Calculated properties

1. Na1 Sn5 (P4̄2₁m, no. 113): DFT-r2SCAN formation enthalpy -0.07 eV atom⁻¹
2. In2 Se3 Zr1 (P2₁/m, no. 11): r²SCAN+rVV10 stiffness matrix element C46 -5.7 GPa
3. B4 Fe2 Ir1 Rh2 Y2 (Fmmm, no. 69): DFT-r2SCAN DOS(E_F) 0.36 per eV per atom
4. matlockite-type barium fluoride bromide: r²SCAN+rVV10 barium 5p occupation number per atom 6.0, occupied Ba 5p band centre relative to the VBM -10.29 eV, bromine 4p occupation number per atom 5.8, occupied Br 4p band centre relative to the VBM -0.73 eV, fluorine 2p occupation number per atom 5.8, occupied F 2p band centre relative to the VBM -2.74 eV
5. ScCoB (Pnma): DFT-r2SCAN DOS(E_F) 0.40 per eV per atom
6. Cu1 Fe1 Sb1 (C2/m, no. 12): DFT-r2SCAN highest spin moment in any atom-centred sphere 2.68 μB [experimental value: Cu1 Fe1 Sb1 (P4/nmm): ordered moment 1.5 μB (for Fe, neutron powder diffraction)]
7. Al2 H4 O9 Si2 (Cc, no. 9): r²SCAN+rVV10 formation enthalpy -2.46 eV atom⁻¹ [experimental value: formation enthalpy -964.4 kcal/mol (dickite, 298 K, solution calorimetry)]
8. Ba4 S1 Se2 Te1 (Imma, no. 74): r²SCAN+rVV10 shifted to the HSE06 gap computed optical absorption onset relative to E_g 0.29 eV, photon energy at which the direct absorption coefficient reaches 10 μm⁻¹ 3.10 eV, linear absorption coefficient (direct transitions, 589 nm) 0.00 per μm, ideal solar conversion efficiency of a 0.5 micron thick PV cell without phonon-assisted absorption 7.0 %